B2 MgAg in Pm-3m was studied in PET-OMat-S (machine-learned potential), where its atomic volume equals 18.5 Å³ per atom. In experiments on MgAg (Pm-3m), the volume is 18.16 Å³/atom (diffraction).

Zr4SiGe3 in Pmm2 was studied in PBE, where its E_f equals -0.56 eV/atom.

GaAlN2 in Cm was studied in PBE, where its theoretical energy gap equals 2.66 eV.

Within SevenNet-0 (machine-learned potential), Mn2PAs in Pmc2_1 (-1.5% (001) biaxial strain) is found to have a strain energy of 2.822 meV/atom and a ⟨σ_∥⟩ (tension positive) of -2.329 GPa.

Within SCAN, Pb2BiTaO6 in P4/mmm (remark: doubtful: it includes the strain energy of another functional's geometry) is found to have an E_f of -1.61 eV/atom.

Within PET-OMat-S (machine-learned potential), Ge5SiN8 in Pm (-2.4% biaxial strain in the (001) plane) is found to have an atomic volume of 12.0 Å³ per atom.

Within PET-MAD-S 1.6 (machine-learned potential), Ag5NiSn2 in Pmm2 is found to have an atomic volume of 17.8 Å³ per atom.

Within PBE+U, MnNiF4 in Cmmm (-1.6% [100] uniaxial strain) is found to have a largest local magnetic moment (spin contribution) of 4.685 μB.

Zn3As2S2Cl8 in C2/m (at 4 GPa) was studied in PBEsol, where its theoretical minimum vertical band gap equals 2.395 eV.

WP2 (tungsten diphosphide) in I4/mmm was studied in r2SCAN, where its theoretical energy gap equals 0.00 eV. In experiments on WP2 (Cmc21), the band gap is 0 eV (a metal, no gap).

MgZnSe2 in R3m was studied in PBEsol, where its theoretical minimum vertical band gap equals 1.676 eV.

Within PBE, Hf2Ti3N5 in R-3m (+1% (0001) biaxial strain) is found to have an atomic volume of 10.6 Å³ per atom.

Within PBEsol, HgZn4S5 in R3m is found to have a c13 of 47.99 GPa, a c33 of 137.3 GPa, a c44 of 25.93 GPa, a Poisson's ratio (Voigt–Reuss–Hill average) of 0.326, an aggregate compressional wave velocity V_P of 4.703 km/s and a polycrystalline shear wave velocity of 2.391 km/s.

Ge5SSe2Te2 in Cm was studied in PBEsol (remark: doubtful: the gap is so narrow that the bands may be inverted), where its hole effective mass m_h* harmonically averaged over directions equals 0.079 m₀.

MgSn2TeO6 in Fm-3m was studied in r2SCAN, where its E_f equals -1.43 eV/atom.

TaHfW2N4 in Pmm2 (Pmm2 ordered phase, 22% dissimilar pairs) was studied in rSCAN (remark: doubtful: it includes the strain energy of another functional's geometry), where its total energy minus that of the Pmm2 configuration in which 44% of pairs are unlike equals 56.08 meV/atom.